sodium gold oxide NaAuO₂ (Cmcm); Boltzmann equation in the hybrid HSE06; mean relative phonon linewidth at 300 K (HSE06): 10.2 %
intermetallic Nb₂Ni (Fmmm), (010) slab, ISPIN = 1; DFT (r2SCAN); E_surf: 2.34 J/m^2
intermetallic Na₂Zn₁₇ (R3̄m), wavelength: 633, thickness: 10; DFT-PBEsol; ⟨σ_abs⟩/V over the 400–700 nm band for a small sphere in H₂O: 8.1 μm² per μm³; ⟨σ_abs⟩/V over the 700–1350 nm band for a small sphere in H₂O: 2.0 μm² per μm³; avg. imaginary dielectric constant from band-to-band transitions (800–2500 nm): 80.7
intermetallic Sc₄ZrAu₅ (C2/m), (530) slab; DFT (r2SCAN); WF: 3.53 eV
B₂Hf₂N (P6₃/mmc); DFT (r2SCAN); formation energy from the elements: -1.35 eV/atom
Co₅Ge₅Hf₃Li₃Ta₂ (R3m), temperature: 600, bands: hse06, doping: 21; Boltzmann transport with scattering in proportion to the density of states (r2SCAN's bands fitted to HSE06's, with spin-orbit coupling); thermopower at 600 K for electron doping of 10²¹ cm⁻³ in the DOS scattering model: -147 μV/K; thermopower at 600 K for hole doping of 10²¹ cm⁻³ in the DOS scattering model: 110 μV/K
Al₈Bi₂KSb₇Sn (R3m), temperature: 300; DFT (r2SCAN); r2SCAN BTE 4ph share of heat-carrying phonon scattering at T = 300 K: 19.7 %; r2SCAN BTE mean free path Λ50 at 50% thermal conductivity accumulation at 300 K: 53.2 nm
Ba₃OSi (P6₃/m); QSGW with the vertex; Eg (QSGW with vertex corrections): 1.23 eV; smallest direct gap in vertex-corrected quasiparticle self-consistent GW: 1.23 eV; vs expt.: Ba3OSi (orthorhombic inverse perovskite, Pnma): band gap = 0.62 eV (ceramic, 300 K, diffuse reflectance)